Calculated properties

At the r2SCAN meta-GGA level, HgCdSTe in P3m1 shows an average volume per atom of 30.6 Å³ per atom. At the GFN1-xTB (tight binding) level, GeSi3 in #10 shows an average volume per atom of 22.6 Å³ per atom. According to GGA-PBEsol, FeCoSi2 in #4 has an average volume per atom of 10.8 Å³ per atom. At the r2SCAN meta-GGA level, SiC3 in #9 shows an average volume per atom of 7.4 Å³ per atom. According to r2SCAN meta-GGA, In2Al4Ga2As5N3 in Pm has an average volume per atom of 18.7 Å³ per atom. According to GGA-PBE, Sc2FeCoRh2 in C2/m has an average volume per atom of 15.3 Å³ per atom. According to r2SCAN meta-GGA, Al5InP3As3 in #8 has an average volume per atom of 22.5 Å³ per atom. In the lab, CrB (Cmcm) shows a volume of 8.50 Å³/atom (diffraction). At the revPBE level, tetragonal CrB shows an average volume per atom of 8.4 Å³ per atom. According to GGA-PBE, GeSi5 in Imm2 has an average volume per atom of 21.0 Å³ per atom. At the GGA-PBE level, ZrTiSi2 in #31 shows an average volume per atom of 16.4 Å³ per atom. According to GGA-PBE, Pb4TeSe3 in #221 has an average volume per atom of 31.5 Å³ per atom. At the GGA-PBEsol level, TiFeCo2 in #225 shows an average volume per atom of 11.7 Å³ per atom. At the PET-OMAD-S (machine-learned potential) level, Cs4SnTe4 in #215 shows an average volume per atom of 49.0 Å³ per atom. According to GGA-PBEsol, Sc3Al2N5 in Immm has an average volume per atom of 10.1 Å³ per atom. At the PET-MAD-S 1.6 (machine-learned potential) level, In4AlGaAs3Sb3 in #8 shows an average volume per atom of 29.6 Å³ per atom. According to PW91, Zn2ZrTiO6 in C2/m has an average volume per atom of 12.8 Å³ per atom.